Calculated properties

We ran r2SCAN on Mg4Ni8Ga3Sb2 (P-3m1) (no spin) and found that its volume per atom is 15 A^3/atom.

We ran r2SCAN on F4 La2 Te1 (R3̄m) and found that its density is 6.31 g/cm^3, its decomposition energy (negative if stable) is -12 meV atom⁻¹ and its cohesive energy is 5.85 eV per atom.

When Ge1 Rh1 Zn1 (Pnma) is calculated with r2SCAN, the total magnetic moment per atom is 0.0 μ_B/atom.

When copper alloyed with 0.2% tantalum (Σ5(100) twist GBs, grain size d = 200 nm) is calculated with our DFT code (PBE) with saddles, the solute concentration in the bulk of the grains is 0.165 at%, the E_segr is -0.570 eV and the log10 TTF (hours) is 4.13.

We ran r2SCAN on F1 Lu1 S1 (P4/nmm) and found that its volume per atom is 15 A^3/atom. Experiment gives F1 Lu1 S1 (R-3m) a volume of 18.72 Å³/atom (diffraction).

We ran an independent-particle absorption spectrum (r2SCAN+rVV10, shifted to HSE06's gap) on As1 Ga1 O4 (P4̄2₁m) (gap: HSE06, wavelength: 589, thickness: 500) and found that its calculated optical absorption edge minus bandgap is 0.80 eV, its spread in the absorption edge across light polarizations is 0.77 eV, its absorption coefficient at 589 nm is 0.00 per μm, its photovoltaic efficiency limit for an absorber thickness of 500 nm is 1.0 %, its index of refraction n for 589 nm light is 2.02 and its Δn at 589 nm is 0.055.

When ordered In₀.₅Al₁.₅O₃ (Pna2₁) is calculated with r2SCAN, the shallow-donor binding energy in the hydrogenic effective-mass approximation is 45.17 meV, the a_B* of a hydrogen-like donor is 12.8 Å and the static relative permittivity ε_r screening a point charge is 12.4.

We ran VASP (PBE, initial state) on H–Si(NH)–O–Si(O)–OH dimers at +2% strain and found that its N 1s CLS is -0.85 eV and its Si 2p chemical shift for the right-hand atom is 0.84 eV.

When Ca3 O13 Sb4 (R3m) is calculated with r2SCAN, the total magnetic moment per atom is 0.0 μ_B/atom.

We ran PBE on the H₃CO–Si(NH)–Si–CH₃ surface dimer under +1% strain and found that its sum of the strain and steric energies is 1.08 eV per dimer and its ionization energy E_I is 3.33 eV.

When a recoiling thallium atom in +0.3%-strained GaSb is calculated with PBEsol Born-Oppenheimer dynamics, the threshold energy for atomic displacement is 6.54 eV.

When NbSeS (P-3m1) is calculated with PBE, the total magnetic moment per atom is 0.0 μ_B/atom.